First-principles data

crystal & space group & case & measured & method & remark & result \\
\hline
CuAu-ordered GaInP2 & P-4m2 & +2.4% biaxial strain in the (001) plane & - & GGA-PBEsol & doubtful & static dielectric constant 14.7 \\
Y$_{3}$O$_{4}$Cl & No. 123 & - & - & SCAN & doubtful: it includes the strain energy of another functional's geometry & formation energy -3.62 eV/atom \\
HfSnS$_{4}$ & No. 65 & uniaxially strained by -1.5% along [100] & - & optB88-vdW & - & density of states within about 0.2 eV of the Fermi level 0.079 states/eV per atom \\
NbW$_{3}$CrN$_{5}$ & No. 156 & - & - & GGA-PBE & - & volume 10.1 Å³/atom \\
Hg$_{2}$NF & No. 160 & - & - & PET-MAD-S 1.6 (machine-learned potential) & - & elastic constant C11 75.36 GPa; elastic constant C12 89.14 GPa; elastic constant C13 36.56 GPa; elastic constant C33 64.52 GPa; elastic constant C44 1.39 GPa \\
B2 TiRu & No. 221 & at a pressure of 3 GPa & TiRu (Pm-3m) at ambient pressure: volume = 14.42 Å³/atom (diffraction) & PET-OMat-S (machine-learned potential) & - & volume 14.4 Å³/atom \\
PtPdSi & No. 119 & - & - & rSCAN & doubtful: it includes the strain energy of another functional's geometry & formation energy -0.69 eV/atom \\
WRu6 & I4/mmm & - & - & PET-OMat-S (machine-learned potential) & - & bulk modulus 286 GPa \\